Computed values

| Compound | Space group | System | measured | Method | Remark | Volume per atom [A^3/atom] |
|---|---|---|---|---|---|---|
| nine-layer rhombohedral barium ruthenium trioxide | - | -3.6% uniaxial strain along [11-20] | unstrained BaRuO3 (R-3m): volume = 13.78 Å³/atom (diffraction) | DFT-LDA | - | 12.9 |
| trigonal ZnHg2Cu3 | P-3m1 | - | - | HSE | - | 15.4 |
| SrRhGe3 | I4mm | at 5 GPa | - | N12 | - | 18.5 |
| orthorhombic caesium lead bromide | - | +1.6% uniaxial strain along [001] | unstrained CsPbBr3 (Pnma): volume = 39.66 Å³/atom (293 K, diffraction) | PET-OMat-S (machine-learned potential) | - | 40.7 |
| orthorhombic YMn2SnSi | Cmcm | - | - | GGA-PBEsol | - | 17.5 |
| In2SnSe | I-42d | - | - | r²SCAN+D3(BJ) | - | 32.6 |
| monoclinic In2GaAlSbAs2P | Cm | - | - | SevenNet-l3i5 (machine-learned potential) | - | 27.5 |
| cubic Ca2AgSn | Fm-3m | - | - | r²SCAN-L | - | 26.5 |
| orthorhombic Sn3Ge3Si2 | Pmm2 | - | - | optPBE-vdW | - | 27.7 |
| orthorhombic TlHBr | Immm | - | - | GAM | - | 33.3 |
| tetragonal MoNi3Al2 | P4/mmm | - | - | PET-OMat-S (machine-learned potential) | - | 12.4 |
| In3GaS3Se3 | R3 | - | - | GGA-PBEsol | - | 22.6 |
| rhombohedral cesium bromodichloride | R-3m | - | - | PET-MAD-S 1.6 (machine-learned potential) | - | 33.6 |
| D0c Pt3Al | - | - | - | GGA-PBEsol | - | 14.5 |
| trigonal Al4PAsSb2 | P3m1 | - | - | rev-vdW-DF2 | - | 26.0 |
| tetragonal MgLa3Y2 | P4/mmm | - | - | r²SCAN | doubtful: it relaxed to a cell whose proportions differ from the given one's by over 8% | 34.4 |
| cubic Rb2KIrF6 | Fm-3m | - | - | GGA-PBEsol | - | 17.8 |
| cubic IrCd2 | Fm-3m | - | - | PET-OMAD-S (machine-learned potential) | - | 20.7 |
| tetragonal tantalum tetratelluride | P4/mcc | +1.6% uniaxial strain along [001] | unstrained TaTe4 (P4cc): volume = 28.89 Å³/atom (diffraction) | HISS+SOC | - | 29.7 |
| YPdRhGe2 | I-4m2 | - | - | MS-B86bl | - | 17.7 |
| Mg2Y | I4/mmm | - | Mg2Y (P63/mmc): volume = 25.47 Å³/atom (diffraction) | HSE | - | 26.2 |
| tetragonal Ge2SiC | P-4m2 | - | - | PET-OMat-S (machine-learned potential) | - | 16.8 |
| Sr2FeAuO6 | R-3 | - | - | r²SCAN | not the ground state; doubtful | 12.3 |
| cubic strontium aluminum niobate | Fm-3m | - | - | PET-MAD-S 1.6 (machine-learned potential) | - | 11.8 |
| CaPd2Zn2 | I4/mmm | - | - | r²SCAN | - | 18.7 |
| triclinic Mg2Cd2SeS3 | P1 | - | - | GGA-PBEsol | - | 23.7 |
| tetragonal MgCu2GeTe4 | I-42m | at 4 GPa | - | DFT-LDA | - | 25.5 |
| Sr6Bi3IBr2 | C2/m | +3% biaxial strain in the (001) plane | - | MACE-MPA-0 (machine-learned potential) | - | 41.9 |
| cubic AuBiIn | F-43m | - | - | BEEF-vdW | - | 28.6 |
| chalcopyrite AISe | - | - | volume = 27.00 Å³/atom (diffraction) | HSE | - | 28.3 |
| open-framework elemental silicon (Si24) | - | +1.6% uniaxial strain along [010] | unstrained Si (Fd-3m): volume = 20.02 Å³/atom (298 K, diffraction) | DFT-LDA | - | 21.4 |
| triclinic NaSr2InI2Br4 | P1 | at 2 GPa | - | DFT-LDA | - | 30.8 |